## Pt3SiGe (space group No. 63)
PBEsol results
density: 14.71 g/cm³
mean distance to the nearest neighbour: 2.492 Å
lattice constant a: 3.441 Å
lattice constant b: 12.02 Å
lattice constant c: 7.494 Å
mean distance from Ge to its 7 nearest neighbours: 2.619 Å

## orthorhombic germanium selenide
HSE06@PBE results
calculated smallest direct gap: 1.423 eV
measured: smallest direct gap 1.21 eV (orthorhombic layered, 300 K, photoreflectance)

## tungsten ditelluride, W-site Sc (ScW) in a sheet, 1-in-12 replacement
PBE results
work function: 4.7 eV

## Ti2N2O (space group No. 36)
PBE results
remark: doubtful
hole mass (harmonic mean over directions): 1.800 m_e

## Be5Zr (space group No. 191), neutral Zr vacancy (VZr), zirconium-rich, 54 atoms/cell
MACE-MPA-0 (machine-learned potential) results
defect formation energy: 3.6 eV

## Ge2STe (space group Cm), (010) surface, 8.1 Å film
PBEsol results
electron affinity: 4.1 eV

## zinc-blende aluminum phosphide (space group No. 216), (110) facet, film 15.6 angstroms in thickness
PBE results
surface energy: 0.9 J/m²

## niobium disulfide (space group No. 194), neutral H at an interstitial site (H_i), calculated in a cell of 24 atoms
GFN1-xTB (tight binding) results
density of states within about 0.4 eV of the Fermi level: 0.830 states/eV per atom

## ordered Sn0.5Si0.5O2 (space group No. 65), O-site Cl (ClO) (3-fold site), 1-in-16 replacement
PBEsol results
lattice constant a: 6.621 Å
lattice constant b: 6.482 Å
lattice constant c: 2.984 Å
mean distance from the doped site to its nearest neighbour: 2.149 Å
change in volume per atom: 7.413 %

## HfNb2C3 (space group No. 71)
PBEsol results
mean distance from Nb to its 6 nearest neighbours: 2.243 Å

## Co3Fe (space group No. 221), (111) facet, film 4.0 angstroms in thickness
PBE results
work function: 4.1 eV

## TiVSi2 (space group Cmmm)
PBE results
density of states within about 0.2 eV of the Fermi level: 0.623 states/eV per atom